{"compound": "ordered Zr0.25Ti0.75Si2", "space_group": "C222", "system": "+1.5% biaxial strain parallel to (001)", "method": "PET-OMAD-S (machine-learned potential)", "mean atomic volume [Å3/atom]": 14.8}
{"compound": "ordered Si0.5Ge0.5", "space_group": "R3m", "method": "GGA-PBE", "lowest q = 0 optical phonon frequency ν_opt (minus sign if imaginary) [1/cm]": 87.12}
{"compound": "ordered MgS0.6Te0.4", "space_group": "R3m", "method": "GGA-PBE", "remark": "without LO-TO splitting", "ω_max(Γ) [1/cm]": 381}
{"compound": "zinc-blende AlP", "space_group": "F-43m", "system": "+1.2% uniaxial strain along [110]", "method": "LDA", "mean atomic volume [Å3/atom]": 20.2}
{"compound": "TiCrO3", "space_group": "R3c", "method": "SCAN", "remark": "doubtful", "theoretical bandgap energy [eV]": 0.00}
{"compound": "WSTe", "space_group": "P-6m2", "method": "optB88-vdW", "theoretical bandgap energy [eV]": 0.00}
{"compound": "KLuS2", "space_group": "R-3m", "expt.": "optical gap = 4.03 eV (at room temperature, by photoluminescence excitation, on Eu-doped single-crystalline platelets)", "method": "LDA", "theoretical bandgap energy [eV]": 1.90}
{"compound": "In2Ga5P7", "space_group": "R3m", "system": "+4.5% uniaxial strain along [1-100]", "method": "GGA-PBEsol", "average transverse strain [%]": -1.040}